According to M06-2X, Cu2Ba2STeSe (Cm, no. 8) ((001)-plane biaxial strain: +2%) has a calculated E_gap of 3.99 eV.

At the PBEsol+SOC level, MnNaSb (P4/nmm, no. 129) (remark: not the ground state) shows a calculated E_gap of 0.00 eV.

According to HSE06, CuPd7 (Fm-3m, no. 225) has a calculated E_gap of 0.00 eV.

According to HISS, NiCoZr2 (P2_1/m, no. 11) ((001)-plane biaxial strain: +1%) has a calculated E_gap of 0.00 eV.

At the r2SCAN+rVV10 level, PbY (Cmcm, no. 63) shows a calculated E_gap of 0.00 eV.

According to r2SCAN0, InPS4 (I222, no. 23) has a calculated E_gap of 4.11 eV. Experiment gives InPS4 (I-4) a band gap of 3.44 eV.

According to SOGGA11-X, Be2K2PAs (P-6m2, no. 187) has a calculated E_gap of 3.22 eV.

At the HSE06 level, Pr2Mn4Si3Ge (Amm2) shows a calculated E_gap of 0.00 eV.

At the HSE06 level, MnTl2Cl5Br (I4mm, no. 107) shows a calculated E_gap of 1.55 eV.

At the HISS level, TaHf3C (Pm-3m, no. 221) shows a calculated E_gap of 0.00 eV.

According to HSE06, Zn3PdRh2 (P4/mmm, no. 123) has a calculated E_gap of 0.00 eV.

At the HSE06 level, Ni2CuMo (I-4m2, no. 119) shows a calculated E_gap of 0.00 eV.